Relaxed structures from a DFT study of Be on As's site in As2Se3 (C2/m)

They can include metastable forms and reference structures, such as a clean host or a free molecule. Learned potentials proposed many of the starting structures, and made any amorphous part.

A periodic cell (19 As, 1 Be and 30 Se atoms, charge +1), relaxed in r2SCAN+rVV10 with forces of up to 0.10 eV/Å left:
50
Lattice="-0.8078 0 9.4708 6.8407 -9.333 0.0162 6.8407 9.333 0.0162" pbc="T T T"
Se 11.819 -0.1 0.343
Se 4.978 5.618 0.331
Se 5.063 -5.754 0.386
Se 4.926 1.928 0.359
As 2.651 -1.77 0.906
As 9.454 -0.085 1.312
As 9.459 -3.721 1.352
As 9.62 3.562 1.412
As 2.688 1.99 1.514
Se 7.339 7.429 2.493
Se 7.005 -0.025 2.659
Se 7.071 3.744 2.721
Se 7.038 -3.763 2.763
Se 7.08 -7.471 2.896
Se 10.23 -1.857 3.195
Se 10.222 1.837 3.201
Se 3.423 3.784 3.241
Se 3.522 0.043 3.284
Se 3.514 -3.765 3.386
As 8.095 5.608 4.046
As 8.012 -1.858 4.069
As 1.299 -0.051 4.059
As 7.961 1.848 4.051
As 8.064 -5.561 4.222
As 4.783 -5.592 5.303
As 5.055 -1.894 5.318
As 4.776 1.783 5.426
As 11.779 -0.06 5.515
As 4.9 5.556 5.517
Se 9.453 -3.732 6.257
Se 9.501 0.012 6.27
Se 9.395 3.67 6.386
Se 2.907 -1.852 6.525
Se 6.088 0.018 6.504
Se 2.59 1.683 6.473
Se 5.922 -3.852 6.641
Se 5.813 -7.491 6.797
Se 5.768 3.676 6.873
Se 5.81 7.418 6.917
As 3.341 -4.081 8.121
As 10.157 -1.922 8.206
As 10.237 1.706 8.213
As 3.321 3.753 8.242
Be 2.871 0.648 8.467
Se 3.928 -1.285 8.594
Se 7.897 5.582 9.081
Se 7.774 -1.882 9.182
Se 7.851 1.87 9.226
Se 7.8 -5.611 9.272
Se 0.83 0.143 9.269

A periodic cell (19 As, 1 Be and 30 Se atoms, charge +1), relaxed in HSE06 with forces of up to 0.11 eV/Å left:
50
Lattice="-0.8078 0 9.4708 6.8407 -9.333 0.0162 6.8407 9.333 0.0162" pbc="T T T"
Se 5.256 -2.02 0.244
Se 5.085 1.932 0.234
Se 5.008 -5.606 0.261
Se 5.067 5.652 0.284
Se 11.852 0.023 0.445
As 9.598 -3.731 1.094
As 2.866 -1.814 1.057
As 2.867 1.793 1.243
As 9.293 3.609 1.426
As 9.59 -0.074 1.468
Se 7.053 3.537 2.615
Se 7.125 -7.355 2.72
Se 7.045 -0.178 2.71
Se 7.138 -3.833 2.801
Se 7.223 7.598 2.759
Se 3.551 0.105 3.076
Se 10.294 -1.845 3.189
Se 10.132 1.808 3.263
Se 3.62 -3.649 3.402
Se 3.567 3.754 3.407
As 1.314 0.118 3.985
As 7.84 1.763 4.018
As 8.068 -1.925 4.104
As 8.032 -5.629 4.168
As 8.239 5.925 4.293
As 4.643 2.28 5.047
As 4.736 -5.746 5.363
As 4.545 -2.11 5.398
As 4.872 5.801 5.374
As 11.674 0.05 5.461
Se 2.273 -1.986 6.108
Se 9.504 -3.632 6.326
Se 9.441 -0.005 6.349
Se 2.676 1.863 6.357
Se 9.358 3.631 6.364
Se 5.857 3.873 6.48
Se 5.663 -3.898 6.624
Se 5.785 -7.485 6.801
Se 5.82 7.581 6.82
Se 4.891 -0.791 7.742
As 3.228 -4.041 8.13
As 10.195 -1.787 8.098
Be 3.329 0.674 8.125
As 3.474 3.841 8.146
As 10.212 1.839 8.349
Se 8.005 -5.534 8.996
Se 1.386 0.019 9.025
Se 7.916 -1.911 9.173
Se 7.838 5.591 9.225
Se 7.857 1.897 9.25

A periodic cell (19 As, 1 Be and 30 Se atoms, charge -1), relaxed in HSE06:
50
Lattice="-0.8078 0 9.4708 6.8407 -9.333 0.0162 6.8407 9.333 0.0162" pbc="T T T"
Se 5.073 -5.571 0.258
Se 5.111 -1.878 0.323
Se 5.109 1.882 0.325
Se 5.074 5.571 0.257
Se 11.856 0 0.413
As 2.822 -1.814 1.218
As 2.82 1.817 1.222
As 9.565 0.002 1.344
As 9.395 -3.716 1.408
As 9.399 3.719 1.406
Se 7.124 -3.67 2.563
Se 7.012 0.001 2.619
Se 7.123 3.671 2.562
Se 7.133 -7.468 2.808
Se 7.134 7.463 2.807
Se 3.498 -0.002 3.149
Se 3.513 -3.724 3.236
Se 3.511 3.721 3.236
Se 10.188 -1.83 3.259
Se 10.189 1.83 3.255
As 7.897 -1.865 3.968
As 1.246 -0.003 4.039
As 7.899 1.868 3.968
As 8.235 -5.853 4.318
As 8.236 5.847 4.316
As 4.611 -1.886 5.319
As 4.611 1.884 5.318
As 4.785 -5.607 5.379
As 11.7 -0.002 5.444
As 4.783 5.604 5.379
Se 2.347 -1.943 6.074
Se 2.347 1.939 6.075
Se 9.504 0 6.349
Se 9.441 -3.687 6.375
Se 9.443 3.685 6.376
Se 5.721 -3.691 6.633
Se 5.719 3.689 6.634
Se 5.833 -7.452 6.731
Se 5.833 7.449 6.73
Se 5.125 0 6.941
As 3.357 -3.867 8.239
As 10.211 -1.873 8.228
As 10.212 1.865 8.227
As 3.358 3.863 8.243
Be 3.732 0.001 8.718
Se 1.513 -0.001 8.965
Se 7.891 -5.567 9.236
Se 7.916 -1.87 9.177
Se 7.916 1.866 9.178
Se 7.892 5.565 9.232

A periodic cell (19 As, 1 Be and 30 Se atoms, charge +1), relaxed in DD-RSH-CAM with forces of up to 0.12 eV/Å left:
50
Lattice="-0.8078 0 9.4708 6.8407 -9.333 0.0162 6.8407 9.333 0.0162" pbc="T T T"
Se 5.28 -2.109 0.176
Se 5.105 1.931 0.23
Se 4.95 -5.613 0.261
Se 5.089 5.674 0.277
Se 11.846 0.045 0.353
As 9.614 -3.689 1.2
As 2.814 -1.816 1.166
As 2.845 1.832 1.227
As 9.519 0.005 1.381
As 9.381 3.678 1.42
Se 7.168 -7.38 2.742
Se 7.084 -0.138 2.668
Se 7.074 3.623 2.67
Se 7.312 7.576 2.673
Se 7.178 -3.85 2.767
Se 3.599 0.051 3.105
Se 10.309 -1.851 3.192
Se 10.194 1.827 3.207
Se 3.584 -3.732 3.276
Se 3.615 3.748 3.406
As 1.379 0.07 4.02
As 7.905 1.817 4.009
As 8.084 -1.911 4.078
As 8.073 -5.631 4.18
As 8.256 5.83 4.25
As 4.671 2.268 5.07
As 4.688 -5.715 5.327
As 11.645 0.041 5.442
As 4.809 5.782 5.369
As 4.585 -2.023 5.565
Se 2.271 -2 6.116
Se 9.445 -3.659 6.338
Se 9.411 -0.014 6.325
Se 9.294 3.638 6.281
Se 2.674 1.838 6.358
Se 5.831 3.874 6.534
Se 5.64 -3.923 6.698
Se 5.725 -7.471 6.783
Se 5.781 7.569 6.822
Se 4.959 -0.747 7.748
As 3.207 -3.982 8.146
Be 3.311 0.668 8.149
As 3.451 3.849 8.147
As 10.223 -1.797 8.152
As 10.14 1.814 8.234
Se 7.991 -5.566 9.085
Se 1.368 0.034 9.057
Se 7.898 -1.943 9.209
Se 7.814 1.846 9.237
Se 7.807 5.605 9.268

A periodic cell (19 As, 1 Be and 30 Se atoms, charge -1), relaxed in DD-RSH-CAM:
50
Lattice="-0.8078 0 9.4708 6.8407 -9.333 0.0162 6.8407 9.333 0.0162" pbc="T T T"
Se 5.053 -5.571 0.254
Se 5.135 -1.891 0.33
Se 5.132 1.893 0.33
Se 5.054 5.571 0.254
Se 11.856 0 0.395
As 2.828 -1.826 1.227
As 2.825 1.828 1.23
As 9.548 0.002 1.337
As 9.416 -3.72 1.395
As 9.419 3.721 1.392
Se 7.128 -3.687 2.583
Se 7.025 0 2.623
Se 7.128 3.689 2.584
Se 7.15 -7.47 2.79
Se 7.15 7.465 2.789
Se 3.53 -3.727 3.241
Se 10.202 -1.84 3.247
Se 3.525 -0.001 3.184
Se 10.204 1.84 3.244
Se 3.528 3.724 3.241
As 7.909 -1.879 3.975
As 7.911 1.88 3.973
As 1.262 -0.003 4.059
As 8.225 -5.825 4.308
As 8.226 5.821 4.306
As 4.597 -1.88 5.32
As 4.598 1.879 5.319
As 4.766 -5.596 5.373
As 11.688 -0.002 5.432
As 4.764 5.593 5.373
Se 2.331 -1.939 6.087
Se 2.331 1.937 6.087
Se 9.487 0 6.341
Se 9.417 -3.691 6.37
Se 9.419 3.689 6.37
Se 5.715 -3.693 6.649
Se 5.813 -7.454 6.736
Se 5.712 3.691 6.651
Se 5.813 7.451 6.735
Se 5.123 0.001 6.944
As 3.372 -3.839 8.219
As 10.208 -1.865 8.207
As 10.209 1.859 8.207
As 3.371 3.837 8.223
Be 3.748 0 8.733
Se 1.527 -0.001 8.97
Se 7.891 -5.587 9.244
Se 7.9 -1.871 9.177
Se 7.9 1.868 9.177
Se 7.894 5.584 9.239

A periodic cell (20 As and 30 Se atoms), relaxed in HSE06 with forces of up to 0.10 eV/Å left:
50
Lattice="-0.8078 0 9.4708 6.8407 -9.333 0.0162 6.8407 9.333 0.0162" pbc="T T T"
Se 5.096 1.744 0.182
Se 4.962 -5.555 0.313
Se 4.949 -1.904 0.342
Se 5.028 5.564 0.289
Se 11.818 0.06 0.457
As 9.58 -3.713 1.138
As 2.73 1.747 1.224
As 2.638 -1.824 1.31
As 9.554 0.022 1.455
As 9.257 3.735 1.474
Se 7.169 -7.341 2.739
Se 7.008 -0.123 2.707
Se 7.04 3.601 2.68
Se 7.111 -3.802 2.784
Se 7.124 7.557 2.949
Se 3.447 -3.756 3.224
Se 10.26 -1.857 3.212
Se 3.47 0.038 3.152
Se 10.124 1.803 3.285
Se 3.542 3.796 3.407
As 7.846 1.792 4.049
As 8.022 -1.9 4.069
As 1.263 0.124 4.099
As 8.064 -5.58 4.189
As 8.284 5.896 4.408
As 4.561 2.218 5.059
As 4.785 -1.966 5.387
As 4.828 5.763 5.385
As 4.752 -5.659 5.46
As 11.654 0.044 5.49
Se 2.475 -1.881 6.093
Se 2.554 1.927 6.285
Se 9.463 -3.654 6.385
Se 9.436 -0.031 6.396
Se 9.364 3.678 6.363
Se 5.775 3.836 6.516
Se 5.773 -7.461 6.815
Se 5.667 -3.8 6.772
Se 5.649 -0.217 6.817
Se 5.821 7.561 6.811
As 3.367 3.782 8.048
As 10.185 -1.781 8.168
As 3.599 -0.031 8.169
As 3.233 -3.882 8.261
As 10.142 1.896 8.358
Se 7.95 -5.603 9.075
Se 7.903 -1.919 9.18
Se 7.83 1.847 9.247
Se 0.932 0.022 9.308
Se 7.746 5.566 9.301

A periodic cell (19 As, 1 Be and 30 Se atoms, charge +1), relaxed in HSE06 with forces of up to 0.12 eV/Å left:
50
Lattice="-0.8078 0 9.4708 6.8407 -9.333 0.0162 6.8407 9.333 0.0162" pbc="T T T"
Se 5.254 -2.03 0.246
Se 5.092 1.914 0.202
Se 5.009 -5.613 0.262
Se 5.067 5.649 0.287
Se 11.847 0.018 0.441
As 9.599 -3.728 1.102
As 2.87 -1.81 1.092
As 2.881 1.779 1.22
As 9.586 -0.066 1.457
As 9.273 3.617 1.456
Se 7.04 3.533 2.607
Se 7.154 -7.344 2.715
Se 7.039 -0.19 2.693
Se 7.235 7.623 2.749
Se 7.148 -3.831 2.791
Se 3.57 0.108 3.067
Se 10.295 -1.858 3.179
Se 10.099 1.798 3.281
Se 3.607 -3.631 3.389
Se 3.577 3.757 3.394
As 1.336 0.133 3.985
As 7.808 1.739 4.017
As 8.076 -1.926 4.099
As 8.047 -5.617 4.164
As 8.24 5.951 4.279
As 4.652 2.294 5.048
As 4.73 -5.746 5.379
As 4.867 5.806 5.364
As 4.539 -2.111 5.453
As 11.676 0.042 5.46
Se 2.255 -1.982 6.115
Se 9.504 -3.634 6.322
Se 9.443 -0.012 6.344
Se 2.676 1.868 6.344
Se 9.351 3.629 6.379
Se 5.863 3.882 6.471
Se 5.666 -3.913 6.652
Se 5.78 -7.486 6.801
Se 5.821 7.581 6.818
Se 4.893 -0.81 7.737
As 3.216 -4.048 8.146
As 10.196 -1.785 8.103
Be 3.32 0.671 8.101
As 3.475 3.853 8.134
As 10.207 1.848 8.352
Se 8.014 -5.534 8.994
Se 1.392 0.013 9.019
Se 7.915 -1.912 9.167
Se 7.865 1.896 9.267
Se 7.835 5.583 9.251

A periodic cell (19 As, 1 Be and 30 Se atoms, charge +1), relaxed in DD-RSH-CAM with forces of up to 0.10 eV/Å left:
50
Lattice="-0.8078 0 9.4708 6.8407 -9.333 0.0162 6.8407 9.333 0.0162" pbc="T T T"
Se 5.249 -2.024 0.231
Se 5.087 1.932 0.229
Se 5.003 -5.609 0.262
Se 5.064 5.66 0.286
Se 11.851 0.018 0.438
As 9.588 -3.729 1.106
As 2.855 -1.813 1.073
As 2.861 1.795 1.243
As 9.291 3.615 1.424
As 9.582 -0.068 1.468
Se 7.046 3.561 2.618
Se 7.145 -7.356 2.72
Se 7.046 -0.178 2.707
Se 7.139 -3.829 2.797
Se 7.22 7.59 2.757
Se 3.556 0.109 3.084
Se 10.304 -1.854 3.192
Se 10.136 1.813 3.268
Se 3.622 -3.653 3.395
Se 3.57 3.758 3.4
As 1.315 0.104 3.998
As 7.837 1.771 4.015
As 8.074 -1.92 4.115
As 8.024 -5.623 4.179
As 8.243 5.929 4.3
As 4.652 2.263 5.038
As 4.736 -5.73 5.357
As 4.542 -2.13 5.385
As 4.875 5.791 5.365
As 11.677 0.042 5.458
Se 2.271 -1.965 6.108
Se 9.499 -3.638 6.319
Se 9.44 0.004 6.345
Se 2.674 1.856 6.354
Se 9.355 3.628 6.363
Se 5.857 3.864 6.49
Se 5.676 -3.898 6.646
Se 5.772 -7.481 6.803
Se 5.818 7.574 6.826
Se 4.902 -0.782 7.729
As 3.239 -4.036 8.124
As 10.199 -1.795 8.097
Be 3.332 0.669 8.121
As 3.477 3.839 8.143
As 10.211 1.838 8.339
Se 8.004 -5.541 9.004
Se 1.381 0.018 9.026
Se 7.907 -1.908 9.173
Se 7.838 5.597 9.223
Se 7.857 1.895 9.252

A periodic cell (19 As, 1 Be and 30 Se atoms, charge +1), relaxed in r2SCAN+rVV10:
50
Lattice="-0.8078 0 9.4708 6.8407 -9.333 0.0162 6.8407 9.333 0.0162" pbc="T T T"
Se 5.267 -2.014 0.234
Se 5.091 1.921 0.249
Se 5.003 -5.596 0.296
Se 5.078 5.653 0.319
Se 11.884 0.018 0.45
As 9.578 -3.727 1.135
As 2.839 -1.81 1.065
As 2.84 1.817 1.246
As 9.577 -0.057 1.447
As 9.278 3.625 1.394
Se 7.024 3.595 2.627
Se 7.102 -7.36 2.694
Se 7.033 -0.155 2.681
Se 7.204 7.567 2.741
Se 7.11 -3.83 2.777
Se 3.546 0.085 3.091
Se 10.288 -1.858 3.202
Se 10.135 1.836 3.252
Se 3.636 -3.662 3.377
Se 3.587 3.746 3.389
As 1.292 0.095 3.994
As 7.823 1.797 4.018
As 8.045 -1.909 4.111
As 8.006 -5.631 4.155
As 8.246 5.904 4.295
As 4.65 2.237 5.045
As 4.769 -5.739 5.362
As 4.58 -2.09 5.376
As 4.897 5.773 5.374
As 11.703 0.041 5.467
Se 2.298 -1.957 6.101
Se 9.507 -3.639 6.313
Se 9.451 0.006 6.347
Se 2.662 1.846 6.351
Se 9.371 3.616 6.358
Se 5.863 3.831 6.523
Se 5.698 -3.887 6.643
Se 5.808 -7.49 6.831
Se 5.836 7.569 6.852
Se 4.944 -0.743 7.728
As 3.258 -4.016 8.133
As 10.216 -1.802 8.127
Be 3.328 0.667 8.125
As 3.472 3.835 8.151
As 10.222 1.833 8.331
Se 7.97 -5.547 9.018
Se 1.354 0.027 9.018
Se 7.893 -1.917 9.169
Se 7.828 1.873 9.219
Se 7.81 5.599 9.193
